1. Tl7InO12 (space group R-3): DFT-r2SCAN energy of formation -0.89 eV/atom
2. VP$_2$O$_7$ (space group Pbca, #61): r2SCAN+U density 2.85 g/cm³, energy above competing phases 35 meV/atom
3. Bi3ScO6 (space group R-3): DFT-r2SCAN density 7.95 g/cm³, energy above competing phases 59 meV/atom, cohesive energy 4.66 eV/atom
4. Mg$_3$OsO$_6$ (space group Ia$\bar{3}$, #206): DFT-r2SCAN net moment 0.20 μB/atom
5. SrFeAsO (space group P4/nmm, #129): DFT-r2SCAN density 4.70 g/cm³, energy above competing phases 207 meV/atom, cohesive energy 4.38 eV/atom, states at Fermi level 0.50 per eV per atom
6. Ti2W5Fe6 (space group R-3m): DFT-r2SCAN energy of formation 0.03 eV/atom
7. BaCu$_3$O$_4$ (space group Cmmm, #65): DFT-HSE06 volume 15.0 Å³/atom; vs expt.: volume 14.80 Å³/atom (diffraction)
8. Ir$_4$B (space group Cmcm, #63): DFT-r2SCAN density 20.20 g/cm³, energy above competing phases 194 meV/atom, cohesive energy 6.86 eV/atom, states at Fermi level 0.87 per eV per atom
9. WMoN$_4$ (space group P$\bar{6}$m2, #187): DFT-r2SCAN energy of formation -0.38 eV/atom
10. Y$_2$FeC (space group C2/m, #12): DFT-r2SCAN shear modulus 35 GPa, Young's modulus 89 GPa
11. Bi$_2$InTe$_3$ (space group P2/m, #10): r2SCAN+rVV10 volume 33.4 Å³/atom
12. cattierite (cobalt disulfide), (100) face: r2SCAN+rVV10 surface energy 0.76 J/m2